First-principles data

| Crystal | Symmetry | Case | measured | Theory | Remark | Result |
|---|---|---|---|---|---|---|
| ZnCd2MgTeSe3 | P1 | - | - | GGA-PBEsol | - | electron effective mass m* 0.10 m_e |
| Bi2Se3 | Pnma | (100) surface, 17.5 Å film | bulk Bi2Se3 (quintuple-layer structure, R-3m): band gap = 0.3 eV (ARPES) | HSE06@PBE | - | calculated smallest valence-to-conduction band gap at the same k-point 1.608 eV |
| Al5InAs6 | Pmm2 | - | - | GFN1-xTB (tight binding) | - | V/N 22 A^3/atom |
| TiCdCu2S4 | I-42m | neutral titanium self-interstitial (Ti_i), 32-atom cell | - | GGA-PBEsol | doubtful: the moment doesn't fit the electron count, so bands are partly filled on this k-mesh | total magnetization of the cell 1.704 μB; maximum local spin moment 0.399 μB |
| Al2Cu3 | C2/m | (001) surface, 15.5 Å film | - | GGA-PBEsol | - | electronic DOS in a window of about ±0.2 eV centered on the Fermi energy 0.293 states/eV per atom |
| anatase HfO2 | I4_1/amd | - | HfO2 (phase not stated): formation enthalpy = -1113 kJ/mol (298 K) | GGA-PBEsol | - | heat of formation -3.6 eV atom⁻¹ |
| marcasite-type RuAs2 | - | neutral interstitial oxygen atom (O_i), 24-atom cell | undoped RuAs2 (Pnnm): optical gap = 0.8 eV (powder, 295 K, approximate, diffuse reflectance) | HSE06@PBE | - | calculated width of the largest electronic gap close to EF 0.760 eV; calculated occupied-unoccupied gap 0.760 eV |
| β-Ag2Te | P21/c | neutral Ag vacancy (10-fold site), 24-atom cell | - | r²SCAN | doubtful | electronic DOS in a window of about ±0.4 eV centered on the Fermi energy 0.205 states/eV per atom |
| AlGa3PAs3 | Pm | neutral aluminum-site vacancy (V_Al), 32-atom cell | - | PBE+D3(BJ) | doubtful: the moment doesn't fit the electron count, so bands are partly filled on this k-mesh | total magnetization of the cell 1.884 μB; maximum local spin moment 0.299 μB |
| 1T-PtSSe | - | freestanding sheet, 1 layer | - | DFT-LDA | doubtful | ionization potential (IP) 6.2 eV |
| baddeleyite-type TaNO | - | (001) surface, 7.7 Å film | - | rSCAN | - | ionization potential (IP) 7.2 eV |
| C40 TaSi2 | P6222 | - | - | GGA-PBEsol | - | electronic DOS in a window of about ±0.2 eV centered on the Fermi energy 0.364 states/eV per atom |